Calculated properties

* orthorhombic La2Pt5Al3 (space group Ibam, no. 72): r²SCAN energy of formation -1.1 eV/atom
* monoclinic Sr3U2PuN6 (space group C2/m, no. 12): r²SCAN magnetisation 0.46 T, spin polarisation at Fermi level 77 %
* monoclinic Cs2MnP4O12 (space group P2_1/c, no. 14): r²SCAN+U volume 16 Å³/atom; vs measured: volume 15.71 Å³/atom (diffraction)
* monoclinic Sc2MnGeSi (space group C2/m, no. 12): r²SCAN calculated band gap 0.0 eV